Co3NiSi4 in P21, +3% biaxial strain in the (100) plane
functional: PBE+rVV10L
remark: doubtful: the average over energy may be far from the value at the Fermi level itself, and can even change the other way
density of states within about 0.4 eV of the Fermi level: 0.392 states/eV per atom

Ni2PtAl9 in P4/mmm
functional: LDA
density of states within about 0.4 eV of the Fermi level: 0.433 states/eV per atom

FeSrO2 in P4/mmm, FM ordering
functional: LDA
density of states within about 0.4 eV of the Fermi level: 0.474 states/eV per atom
spin polarisation near the Fermi level: -59.22 %
largest spin moment on one atom: 2.240 μB
measured: FeSrO2 (P4/mmm): ordered moment = 3.6 μB (for Fe, 10 K, neutron powder diffraction)

SbBP2 in P3m1, at 4.5 GPa
functional: rev-vdW-DF2
density of states within about 0.4 eV of the Fermi level: 0.298 states/eV per atom

CdI2-type ferrous iodide, (0001) plane strained biaxially by -4.5%
functional: rev-vdW-DF2
remark: doubtful: the average over energy may be far from the value at the Fermi level itself, and can even change the other way
density of states within about 0.4 eV of the Fermi level: 1.074 states/eV per atom

Mo3WTe8 in Pm
functional: LDA+SOC
density of states within about 0.4 eV of the Fermi level: 0.354 states/eV per atom

Ta2Si2CGe3 in Cmm2, at 8 GPa
functional: PBEsol
density of states within about 0.4 eV of the Fermi level: 0.392 states/eV per atom

Nb2ZrHfO8 in P2/m, uniaxial [001] strain of -0.8%
functional: PBE
remark: doubtful
density of states within about 0.4 eV of the Fermi level: 0.637 states/eV per atom

δ-molybdenum mononitride in P63mc
functional: PBEsol
remark: doubtful: the average over energy may be far from the value at the Fermi level itself, and can even change the other way
density of states within about 0.4 eV of the Fermi level: 0.402 states/eV per atom

Ni2CoRuSi8 in Cmmm, (001) plane strained biaxially by +2.25%
functional: LDA (VWN)
density of states within about 0.4 eV of the Fermi level: 0.283 states/eV per atom

Ti4S7Te in Pm, -1% biaxial strain in the (001) plane
functional: PBE+D3(BJ)
density of states within about 0.4 eV of the Fermi level: 0.439 states/eV per atom
energy relative to the unstrained cell: 2.215 meV/atom
mean in-plane stress, positive in tension: -1.654 GPa

SnFeGe in Ima2, spins ferromagnetic
functional: r2SCAN
density of states within about 0.4 eV of the Fermi level: 0.446 states/eV per atom
spin polarisation near the Fermi level: -11.80 %
largest spin moment on one atom: 2.235 μB

Ta2SSe3 in R3m, (0001) plane strained biaxially by +1.5%
functional: PBE+D3(BJ)
remark: doubtful
density of states within about 0.4 eV of the Fermi level: 0.613 states/eV per atom

Sn4Li9 in P63/mmc
functional: PBE+D3
density of states within about 0.4 eV of the Fermi level: 0.237 states/eV per atom

Co12WNbTa2 in I4/mmm, biaxially strained by +1.6% in the (001) plane, cell otherwise fixed
functional: PBE
density of states within about 0.4 eV of the Fermi level: 1.024 states/eV per atom

Mo2WNbS8 in Pmm2, at 1.5 GPa
functional: PBEsol
remark: doubtful
density of states within about 0.4 eV of the Fermi level: 0.237 states/eV per atom

SnSi2CGe2 in P3m1
functional: optB88-vdW
remark: doubtful
density of states within about 0.4 eV of the Fermi level: 0.119 states/eV per atom

hcp nickel in P63/mmc, ferromagnetic (11-20) planes stacked antiferromagnetically
functional: PBE
remark: doubtful
density of states within about 0.4 eV of the Fermi level: 2.243 states/eV per atom

Al2Ni7Si2 in P-6m2
functional: PBEsol
density of states within about 0.4 eV of the Fermi level: 0.489 states/eV per atom

Ta2Cr3NbC6 in Pmmm
functional: LDA
density of states within about 0.4 eV of the Fermi level: 0.692 states/eV per atom
spin polarisation near the Fermi level: 35.86 %
largest spin moment on one atom: 1.613 μB

In8IrLa2 in P4/mmm
functional: r2SCAN+rVV10
density of states within about 0.4 eV of the Fermi level: 0.380 states/eV per atom

W3NbS7Se in P3m1, +1.6% strain along the [11-20] axis, no transverse cell relaxation
functional: r2SCAN+D3(BJ)
density of states within about 0.4 eV of the Fermi level: 0.201 states/eV per atom
energy relative to the unstrained cell: 3.005 meV/atom
uniaxial stress, positive in tension: 3.435 GPa

MoRe2O9 in P4/mmm, (001) plane strained biaxially by -1.2%
functional: PBE
remark: doubtful
density of states within about 0.4 eV of the Fermi level: 0.169 states/eV per atom
energy relative to the unstrained cell: 8.662 meV/atom

Nb3TaSe8 in P2/m, biaxially strained by +1.5% in the (100) plane, cell otherwise fixed
functional: PBEsol
density of states within about 0.4 eV of the Fermi level: 0.638 states/eV per atom
energy relative to the unstrained cell: 4.967 meV/atom
mean in-plane stress, positive in tension: 2.610 GPa